According to DFT (PBE), rhombohedral AlIn3O6 (space group R-3) (remark: doubtful: it includes the strain energy of another functional's geometry) has a formation energy from the elements of -1.82 eV atom⁻¹.

According to optB86b-vdW, tetragonal PbCaHf2O6 (space group I-42m) has a hole effective mass m_h* harmonically averaged over directions of 1.367 m0.

According to DFT-LDA, rhombohedral SnSi4C5 (space group R3m) (+1.5% uniaxial strain along [11-20]) has a hole effective mass m_h* harmonically averaged over directions of 0.611 m0, an E_strain of 3.196 meV per atom and a σ_uniaxial (tensile > 0) of 6.104 GPa.

At the r2SCAN meta-GGA level, Sr2CuFe2O5 (space group Immm) shows a net magnetic moment μ of 0.00 μB/atom.

At the SevenNet-0 (machine-learned potential) level, rhombohedral Li2NbOsO6 (space group R3) (-1.2% biaxial strain in the (0001) plane) shows an E_strain of 1.595 meV per atom and an avg. in-plane stress (+ = tension) of -2.009 GPa.

At the r2SCAN meta-GGA level, monoclinic HfNbCN (space group C2) shows a volume of 11.5 Å³/atom.

At the SevenNet-0 (machine-learned potential) level, orthorhombic Ta4CN3 (space group Cmmm) shows a volume of 11.0 Å³/atom.

According to DFT (PBEsol), rhombohedral Zr2CN (space group R-3m) (+0.75% biaxial strain in the (0001) plane) has an a-axis lattice constant of 3.288 angstrom, a lattice constant c of 15.92 angstrom, a crystal density of 6.965 g/cm3, an average nearest-neighbor distance of 2.314 angstrom, a shortest C–neighbor distance in the first coordination shell of 2.311 angstrom and a maximum first-shell bond length around carbon of 2.311 angstrom.

According to DFT (PBE), rhombohedral SnGeS2 (space group R3m) has a crystal density of 4.596 g/cm3, an average nearest-neighbor distance of 2.681 angstrom, an a-axis lattice constant of 3.958 angstrom, a lattice constant c of 20.41 angstrom and an avg. 1NN shell distance (S site) of 2.773 angstrom.

At the BLYP level, orthorhombic SrBiCuS3 (space group Cmcm) shows a volume of 25.0 Å³/atom.

At the HSE06@PBE level, trigonal Li3Ta2NbO9 (space group P-3m1) shows a calculated E_g^dir of 3.961 eV.

As measured, Rb (Im-3m) has a volume of 88.56 Å³/atom (90 K, diffraction). According to r2SCAN+SOC, Rb (space group Im-3m) has a volume of 94.6 Å³/atom.

In the lab, CoSi2 (Fm-3m) shows a formation enthalpy of -0.342 eV/atom (298 K). At the PET-OMat-S (machine-learned potential) level, fluorite-type CoSi2 (space group Fm-3m) shows a formation energy from the elements of -0.44 eV atom⁻¹.

According to HSE06+D3(BJ), tetragonal Hg3S2Se (space group I-4m2) (on the lattice of Cd3S2Se) has a calculated band gap E_g of 0.25 eV.

According to DFT (PBEsol), SnC (space group I-4m2) has a volume of 16.4 Å³/atom.

Experimentally, CoSi (P213) has a Debye temperature of 510 K (calorimetric). At the GFN1-xTB (tight binding) level, B20 cobalt monosilicide shows a longitudinal wave velocity of the polycrystalline aggregate of 6.834 km s⁻¹, a polycrystalline transverse sound velocity of 3.432 km s⁻¹ and a Θ_D (elastic) of 507.9 K.